Computed values

SrNiRuGe2 in I-4m2
functional: rMS-RPBEl
cell volume per atom: 18.6 Å³ per atom

Ti2NiAg in P4mm
functional: DFT (PBEsol)
cell volume per atom: 14.8 Å³ per atom

SiSO in I212121
functional: DFT (PBEsol)
cell volume per atom: 18.3 Å³ per atom

In4Te3 in R-3m
functional: HSEsol
cell volume per atom: 29.3 Å³ per atom
measured: In4Te3 (Pnnm): volume 31.62 Å³/atom (diffraction)

La2AsS in P4/mmm
functional: AM05
cell volume per atom: 26.9 Å³ per atom

Li2SnN2 in P-3m1
functional: vdW-DF2
cell volume per atom: 10.8 Å³ per atom

Cu2Sn3 in P-3m1
functional: r2SCAN meta-GGA
cell volume per atom: 21.1 Å³ per atom

Ta2IrCo5 in Amm2
functional: DFT (PBEsol)
cell volume per atom: 12.2 Å³ per atom

NbIn3 in I4/mmm
functional: optB86b-vdW
cell volume per atom: 20.8 Å³ per atom

Au2Cu3 in I4/mmm, P = 3 GPa
functional: HSE06 hybrid DFT
cell volume per atom: 13.9 Å³ per atom

SnPtS2Se2 in P-6m2
functional: optB86b-vdW
cell volume per atom: 21.7 Å³ per atom

merenskyite (PdTe2), ε_[11-20] = -2%, uniaxial
functional: MS1
cell volume per atom: 23.8 Å³ per atom
measured: unstrained PdTe2 (P-3m1): volume 23.90 Å³/atom (113 K, diffraction)

MgTa2O6 in C2/m
functional: DFT (PBEsol)
cell volume per atom: 12.3 Å³ per atom
measured: MgTa2O6 (P42/mnm): volume 11.38 Å³/atom (diffraction)

YCu2Sn in Fm-3m
functional: DFT (PBEsol)
cell volume per atom: 17.5 Å³ per atom

fcc Pt, ε_[111] = +3%, uniaxial
functional: DFT (PBEsol)
cell volume per atom: 15.2 Å³ per atom
measured: unstrained Pt (Fm-3m): volume 15.08 Å³/atom (diffraction)

WHfNbO6 in P312
functional: r2SCAN meta-GGA
cell volume per atom: 11.5 Å³ per atom

Rb2CuBi in Cmcm
functional: r2SCAN meta-GGA
cell volume per atom: 38.1 Å³ per atom

TiNi2 in Fd-3m, ε_[001] = -1.6%, uniaxial
functional: DFT (PBEsol)
cell volume per atom: 12.0 Å³ per atom

YGa6AlN8 in P-42m
functional: PET-OMAD-S (machine-learned potential)
cell volume per atom: 12.0 Å³ per atom

Ba2SeH2 in P-3m1
functional: DFT (PBEsol)
cell volume per atom: 26.2 Å³ per atom

Fe5Pb in P-3m1
functional: HSE06 hybrid DFT
cell volume per atom: 14.5 Å³ per atom

KLaIn2I6 in R3
functional: r2SCAN meta-GGA
cell volume per atom: 48.8 Å³ per atom

VCr3SeS5 in P1
functional: MACE-MPA-0 (machine-learned potential)
remark: not the ground state
cell volume per atom: 18.2 Å³ per atom

CMn2 in P-3m1
functional: MACE-MPA-0 (machine-learned potential)
cell volume per atom: 9.4 Å³ per atom

V2NP in P63/mmc
functional: HISS+SOC
cell volume per atom: 10.6 Å³ per atom

KZrF5 in Immm, (001)-plane biaxial strain: -1%
functional: r²SCAN+SOC
cell volume per atom: 19.8 Å³ per atom
measured: unstrained KZrF5 (P-1): volume 13.64 Å³/atom (293 K, diffraction)

CsRbH2S2 in Pm
functional: PET-OMat-S (machine-learned potential)
cell volume per atom: 30.3 Å³ per atom

InBN2 in P-4m2, at 4.5 GPa
functional: PET-MAD-S 1.6 (machine-learned potential)
cell volume per atom: 9.8 Å³ per atom

Pb3SnSe4 in P4/mmm
functional: r2SCAN meta-GGA
cell volume per atom: 29.0 Å³ per atom

Ba4PbO5 in I4, (001)-plane biaxial strain: +2%
functional: PET-OMat-S (machine-learned potential)
cell volume per atom: 22.1 Å³ per atom

SrCa2PbTe2Se2 in P2/m
functional: r²SCAN-L
cell volume per atom: 31.3 Å³ per atom

Rb2FeBr4 in I4/mmm
functional: MACE-MPA-0 (machine-learned potential)
remark: not the ground state
cell volume per atom: 35.0 Å³ per atom